When the (112) surface of Ba3Sr6Mg6Cu6As4P8 (C2/m) is calculated with r²SCAN, the surface energy is 0.79 J/m2.

When GdAgHg7Cd3Te4Se8 (2-10) (P1, No. 1) is calculated with r2SCAN+rVV10 (remark: perhaps lowered by a distortion), the surface energy is 0.31 J/m2.

We ran r2SCAN+rVV10 on LiMg2InTe4 (I-42m, No. 121) and found that its formation energy is -0.89 eV/atom.

When MgBeTe2 (I-42d, No. 122) is calculated with HSE06 with spin-orbit coupling where it matters, at 300 K, the density-of-states mass of the holes in HSE06 is 0.64 mₑ.

We ran HSE06 on In4Al2Si3O11 (P21212) and found that its volume is 16.9 Å³/atom.

We ran HSE06 on ordered Ge0.125Si0.875 (R-3m, No. 166) and found that its calculated least direct gap is 1.08 eV, its calculated band gap with spin-orbit coupling is 1.05 eV, its density is 2.73 g/cm³ and its energy above competing phases is 6 meV/atom.

When Pb3VO4(PO4) (R3m, No. 160) (gap: HSE06) is calculated with the Bethe-Salpeter equation (on r2SCAN's bands, from HSE06's gap), the photon energy of the first bright exciton (counted from HSE06's gap) is 3.65 eV.

We ran r²SCAN on Ba2ScIr2O2 (I4/mmm, No. 139) and found that its formation energy is -1.73 eV/atom.

When LiTiO2 (Fd-3m) is calculated with r²SCAN, the volume is 9.0 Å³/atom.

When interstitial H in SiTe2 (P21/c) is calculated with r2SCAN+rVV10, against HSE06's band edges, the defect's donor level, below the conduction-band bottom is 0.89 eV, the defect's acceptor level, above the valence-band top is 0.86 eV, the defect's deepest level, from the nearer band edge is 0.86 eV and the formation energy of interstitial H⁺ at the valence-band top is 0.87 eV.

When SrHf18C4N17 (C2/m, No. 12) is calculated with r²SCAN, the density is 11.31 g/cm³, the energy above competing phases is 19 meV/atom, the cohesive energy is 7.43 eV/atom and the states at Fermi level is 0.14 per eV per atom.

We ran r2SCAN+U on Mo2O3 (Ia-3) and found that its mean surface energy of the equilibrium shape is 1.28 J/m², its flatness of the equilibrium shape is 1, its elongation of the equilibrium shape is 1, its sphericity of the equilibrium shape is 0.89 and its formation energy of a 5 nm particle is -1.706 eV per atom.

When BaBAsO5 (P3221) is calculated with r²SCAN, the volume is 13.8 Å³/atom. Experimentally, BaBAsO5 (P31) has a volume of 13.54 Å³/atom (diffraction).

When Zr2RuPd2Bi2 (I4/mmm) is calculated with r²SCAN, the density is 10.03 g/cm³, the energy above competing phases is 125 meV/atom, the cohesive energy is 4.85 eV/atom and the states at Fermi level is 0.45 per eV per atom.

We ran r²SCAN on AuVO4 (C2/c) and found that its net magnetic moment is 0.00 μB/atom.

When (XeF2)(TeF6) (R-3) is calculated with r²SCAN, the electronic permittivity by r2SCAN is 2.02.